With DFT-r2SCAN, we obtain for the neutral oxygen vacancy (Vac_O) in V₈Ag₇O₂₄ in P2, no. 3 (under oxygen-rich conditions) an E_f of 0.6 eV.
With r2SCAN+rVV10, we obtain for CdP₂O₄F₄ in P2/c, no. 13 a V/N of 13 A^3/atom.
Calculations on Rh₂Y₄N in Fd-3m, no. 227 with DFT-r2SCAN yield a theoretical bandgap energy of 0.0 eV.
Calculations on Cr₂BaRb₂O₈ in R-3m, no. 166 with r2SCAN+rVV10 yield a V/N of 16 A^3/atom.
Calculations on the (010) surface of Sr5O2(AsO3)(AsO4) in P1 with DFT-r2SCAN (remark: perhaps lowered by a distortion) yield a surface formation energy of 0.6 J m-2.
With RPA, on RPBE's structures, we obtain for the GaPt₃Ca₂ (0001) surface in R-3m, no. 166 (sites: 2) a CO adsorption energy (RPA) of -1.24 eV.
Calculations on V₂O₅ in P3₁12, no. 151 with DFT-r2SCAN yield a V/N of 15 A^3/atom. Measurements on V2O5 (Pmmn) find a volume of 12.91 Å³/atom (diffraction).
With DFT-r2SCAN, we obtain for NiZrSi₂ in P4/nmm, no. 129 (remark: the magnetic order is undecided) a net magnetization of 0.0 Bohr magnetons per atom.
With DFT-r2SCAN, we obtain for AlAcF₆ in R-3, no. 148 a compression modulus of 79 GPa.
With DFT-HSE06, we obtain for TiSi₂O₆ in P6/mcc, no. 192 a theoretical bandgap energy of 5.9 eV.
With r2SCAN+rVV10, we obtain for the GaBiO₃ (0001) surface in R-3, no. 148 an ionisation energy I at the semilocal level of 4.65 eV and an E_vac − E_CBM (semilocal DFT) of 1.40 eV.
Calculations on Rh2O3(II)-type Cr₂O₃ with DFT-r2SCAN yield a theoretical bandgap energy of 2.5 eV. In experiments on Cr2O3 (eskolaite, R-3c), the band gap is 3.5 eV.
With DFT (LDA), we obtain for AgPt₃B in P-62m, no. 189 a ΔHf of -0.2 eV/atom.
Calculations on Ir₈Ni₁₃B₈ in Fm-3m, no. 225 with DFT-r2SCAN yield a V/N of 10 A^3/atom.
Calculations on Sn₆PrLa in P4/mmm, no. 123 with DFT-r2SCAN (remark: 4f levels left out) yield a theoretical bandgap energy of 0.0 eV.
Calculations on the neutral oxygen vacancy (VO) in RhFe₆NiSr₈O₂₄ in P4/mmm, no. 123 (under oxygen-rich conditions) with DFT-r2SCAN yield an E_f of 1.2 eV.
With r2SCAN+rVV10, we obtain for the (001) surface of CaHg2Cd2O4(OH)Cl in C2/m an ionisation energy I at the semilocal level of 8.54 eV and an E_vac − E_CBM (semilocal DFT) of 7.46 eV.
With the RPA on formation and cohesion (on r2SCAN's orbitals), we obtain for Re₄CN in P-6m2, no. 187 a random-phase-approximation (RPA) formation energy of -0.05 eV/atom and a cohesive energy E_coh from ACFDT-RPA of 7.27 eV/atom.
Calculations on NiRhAs in P4/nmm with rev-vdW-DF2 yield a net magnetization of 0.0 Bohr magnetons per atom.
With DFT-r2SCAN, we obtain for the La₄KP₃Te₂ (0001) surface in R-3m, no. 166 (remark: may be polar) a surface formation energy of 0.9 J m-2.
Calculations on Mg4HfTi3N8 in C2/m with r2SCAN+rVV10 yield a ΔHf of -1.6 eV/atom.
With DFT-r2SCAN, we obtain for PdHoSb in P6₃mc, no. 186 a G-modulus of 45 GPa and an E-modulus of 117 GPa.
With DFT-r2SCAN, we obtain for the (001) surface of SrLa3Cr2Ru2O12 in P1 a surface formation energy of 1.4 J m-2.
Calculations on the Ga₂La₆Ge (0001) surface in P-62m, no. 189 with DFT-r2SCAN yield a surface formation energy of 0.8 J m-2.